Task: estimate the r²SCAN+rVV10 result for LuCuTe2 (Pnma).
Answer: ΔHf -0.95 eV atom⁻¹

Q: What does r²SCAN+rVV10, for the best-conducting or the mean polarisation give for CsCl-type BePd (remark: above a zero of ε1 at 4.88 eV that is too damped to count)?
A: The Epl of the lowest plasmon mode (best-conducting or average polarization) is 15.75 eV.

Task: estimate the DFT-PBEsol result for Li2GeSi (P4/mmm).
Answer: Allen–Dynes logarithmic average frequency 21.3 meV, intrinsic London penetration depth 27 nm, superconducting coherence length in the clean limit 293 nm, superconducting gap variation over the Fermi surface 54 % and λ × mean-squared phonon energy 384 meV²

Task: estimate the DFT-HSE06 result for Rb2N3Br (Pmc21).
Answer: computed minimum direct energy gap 5.43 eV

Task: estimate the r²SCAN+rVV10 result for RbBe2F5 (P321).
Answer: low-frequency dielectric constant 4.4

Q: What does r²SCAN, averaged at 300 K give for PbO (I4/mmm)?
A: The avg. mh* is 1.795 m_e.

Task: estimate the r²SCAN+rVV10 result for AgK3Br4 (Pm-3m) (remark: without LO-TO splitting).
Answer: highest-frequency Γ mode without LO–TO splitting 168 cm⁻¹

Q: What does DFT-r2SCAN give for TiCr2 (Fd-3m)?
A: The electron group velocity at the Fermi surface is 4.53 10⁵ m/s.

Q: What does DFT-r2SCAN give for Zn5Lu2K3Ge5 (P-6m2)?
A: The calculated density is 5.34 g/cc, the energy above the lowest-energy combination of other phases is 32 meV atom⁻¹, the cohesive energy is 2.90 eV atom⁻¹ and the N(EF) is 0.18 per eV per atom.

Task: estimate the r²SCAN+rVV10 result for Bi2YO4Cl (P4/mmm).
Answer: calculated density 7.66 g/cc and cohesive energy 5.07 eV atom⁻¹

When KNbO3 (orthorhombic perovskite, Amm2) is measured, the formation enthalpy is -1336 kJ/mol, or -2.769 eV/atom (powder, 298 K, oxide melt solution calorimetry with thermochemical cycle).
Task: estimate the DFT-HSE06 result for KNbO3 (R-3).
Answer: ΔHf -2.45 eV atom⁻¹

Task: estimate the DFT-r2SCAN result for Na2H4Te2O7 (P-1).
Answer: calculated density 3.56 g/cc, energy above the lowest-energy combination of other phases -10 meV atom⁻¹ and cohesive energy 3.69 eV atom⁻¹